Crystal & Symmetry & Functional & Result & measured \\
\hline
InS & C2/m & BEEF-vdW & volume 29.2 A^3/atom & InS (Pnnm): volume 23.29 Å³/atom (diffraction) \\
Ga$_{3}$Pt$_{2}$Sc$_{3}$ & P-62m & optB88-vdW & calculated band gap E$_{g}$ 0.00 eV & - \\